CaSnF6 in Fm-3m, In substituting for Sn, 1 in 4 by WC → calculated widest gap near the Fermi level 5.555 eV, calculated gap between filled and empty levels 0.000 eV
HgZn4S5 in I-4 by GW (G0W0@HSE06) → calculated widest gap near the Fermi level 2.922 eV, calculated gap between filled and empty levels 2.922 eV
Al4 N5 Sc1 in I-4m2, neutral Al vacancy defect (Vac_Al) (site 1 of 2), 50-atom simulation cell by DD-r2SCANH (remark: doubtful) → calculated widest gap near the Fermi level 1.430 eV [experiment: Sc0.20Al0.80N (wurtzite, P63mc): band gap 5.4 eV (film, optical absorption)]
C1 Hf2 in Fd-3m, Hf-site Ti (Ti_Hf), on 1 of 32 sublattice sites by r2SCAN0 → calculated widest gap near the Fermi level 0.921 eV, calculated gap between filled and empty levels 0.921 eV
alpha-Ga2O3 in R-3c, P substituting for Ga, 1 in 16 by HSE → calculated widest gap near the Fermi level 2.396 eV, calculated gap between filled and empty levels 2.248 eV [experiment: undoped Ga2O3 (α, corundum, R-3c): band gap 5.1 eV]
Ge3 Si2 Sn1 in Pmm2, Sn-site Al (Al_Sn) (site 2 of 2), on 1 of 8 sublattice sites by HSE → calculated widest gap near the Fermi level 0.349 eV, calculated gap between filled and empty levels 0.000 eV
Bi1 Mn1 Nb1 O5 in P1, Bi-site Cd (Cd_Bi), on 1 of 4 sublattice sites by HSE → calculated widest gap near the Fermi level 2.612 eV, calculated gap between filled and empty levels 2.612 eV, net spin moment of the cell 1 μB, largest spin moment on one atom 4.372 μB
AlSiP in P3m1, Ga substituting for Al (next to 3 P and 1 Si), 1 in 18 by DD-r2SCANH → calculated widest gap near the Fermi level 1.803 eV, calculated gap between filled and empty levels 1.803 eV
Bi1 Na1 O6 Zr2 in R3, O-site S (S_O) (4-fold site), on 1 of 18 sublattice sites by GGA-PBEsol → calculated widest gap near the Fermi level 2.944 eV, calculated gap between filled and empty levels 2.944 eV
Bi3 P1 S3 in P21/m by HSE → calculated widest gap near the Fermi level 1.069 eV, calculated gap between filled and empty levels 1.069 eV
tetragonal PbTiO3 by HSE → calculated widest gap near the Fermi level 2.981 eV, calculated gap between filled and empty levels 2.981 eV
SrSi2-type BaSi2, Si-site Be (Be_Si), 6.25% Be doping by HSE12 (remark: doubtful: a hybrid seldom loses a moment, so this one has probably kept a false state from its start) → calculated widest gap near the Fermi level 0.246 eV, calculated gap between filled and empty levels 0.246 eV, net spin moment of the cell 0.000 μB, largest spin moment on one atom 0.000 μB [experiment: undoped BaSi2 (phase not stated): band gap 1.3 eV (approximate value)]